When tetragonal YPdZnSi2 [No. 119] is calculated with DFT-PBEsol, the elastic stiffness c33 is 231.8 GPa, the elastic stiffness c44 is 87.69 GPa, the directionally averaged bare plasma frequency is 4.360 eV, the basal-plane Drude plasma energy ħω_p is 4.551 eV, the c-axis Drude plasma frequency is 3.951 eV and the direction-averaged ρλ is 20.54 10⁻¹⁶ Ω m².
When orthorhombic HfV2Si6 [No. 21] is calculated with hybrid DFT (HSE06), the average volume per atom is 13.6 Å^3/atom.
When trigonal PbCd2Se3 [No. 156] is calculated with GW (G0W0 from r2SCAN), the calculated E_gap is 1.70 eV.
When monoclinic Ba2Ca2IBr7 [No. 8] (on the lattice of Sr2Ca2IBr7) is calculated with r2SCAN+D3(BJ), the average nearest-neighbor distance ⟨dNN⟩ is 2.945 Å and the average distance from the Ba site to its 6 nearest neighbors is 3.174 Å.
When trigonal MgHg5Se4Te2 [No. 156] is calculated with DFT-PBEsol, the average volume per atom is 30.3 Å^3/atom.
We ran DFT (r2SCAN) on orthorhombic YSc2GaN4 [No. 65] (-1.6% biaxial strain in the (001) plane) and found that its wavenumber of the lowest-lying optical phonon at the Brillouin zone centre (negative if imaginary) is 100.8 cm-1.
We ran DFT (r2SCAN) on monoclinic Ta2MoCB2 [No. 6] and found that its enthalpy of formation is -0.33 eV/atom.
We ran DFT (LDA) on trigonal SrGe2Se3 [No. 164] and found that its average volume per atom is 23.9 Å^3/atom.
We ran DFT (LDA) on cubic Mg2Si (at 6 GPa) (remark: without LO-TO splitting) and found that its ω_max(Γ) is 333 cm-1. In experiments on Mg2Si (Fm-3m) at ambient pressure, the highest zone-centre phonon is 266.9 cm⁻¹ (300 K, infrared-active TO mode).
When double perovskite Sr2AlNbO6 (+1% biaxial strain in the (001) plane) is calculated with DFT (r2SCAN), the strain energy is 2.315 meV/atom and the average in-plane stress (tensile positive) is 3.347 GPa.
We ran hybrid DFT (HSE06) on tetragonal InNbO4 [No. 119] and found that its calculated minimum direct band gap is 3.873 eV.
We ran PET-OMat-S (machine-learned potential) on Ga4AsP2Sb [I-4] and found that its polycrystalline longitudinal elastic wave velocity vl is 4.954 km s⁻¹, its shear sound speed (polycrystalline) is 2.948 km s⁻¹ and its elastic-constant Debye temperature TD is 338.6 K.
When 4H-SnS2 [No. 186] is calculated with HISS+SOC, the calculated E_gap is 2.66 eV. In the lab, it shows a band gap of 2.22 eV (4-layer polytype, optical absorption).
We ran SOGGA11-X on triclinic MgAl2SeS2Te [No. 1] and found that its calculated E_gap is 4.96 eV.
We ran DFT-PBEsol on cubic Ti4O [No. 221] and found that its average volume per atom is 13.9 Å^3/atom.
When tetragonal Pd3Al [No. 139] is calculated with PET-OMAD-S (machine-learned potential), the wavenumber of the lowest-lying optical phonon at the Brillouin zone centre (negative if imaginary) is 130.6 cm-1.
We ran r2SCAN+rVV10 on monoclinic CoSbS4 [No. 12] (remark: doubtful) and found that its hole effective mass mh* harmonically averaged over directions is 0.772 m_e.
When trigonal MgZn2Te3 [No. 157] is calculated with hybrid DFT (HSE06), the calculated minimum direct band gap is 2.236 eV.
We ran OFR2 on TiPdTe4 [P-3m1] and found that its average volume per atom is 26.0 Å^3/atom.
When trigonal CaMg5P4 [No. 164] (+1.6% biaxial strain in the (0001) plane) is calculated with DFT (r2SCAN), the calculated E_gap is 1.55 eV.
When monoclinic LuInO3 [No. 11] is calculated with r2SCAN+D3(BJ) (remark: without LO-TO splitting), the ω_max(Γ) is 637 cm-1.
When tetragonal Hf4PdGa [No. 97] is calculated with DFT-PBEsol, the B0 is 136 GPa.
We ran DFT-PBEsol on rhombohedral MgHgZn2S4 [No. 160] (+1.2% biaxial strain in the (0001) plane) and found that its strain energy is 2.172 meV/atom and its average in-plane stress (tensile positive) is 1.338 GPa.
We ran DFT (r2SCAN) on orthorhombic RbBeCl3 [No. 36] (remark: without LO-TO splitting) and found that its ω_max(Γ) is 625 cm-1.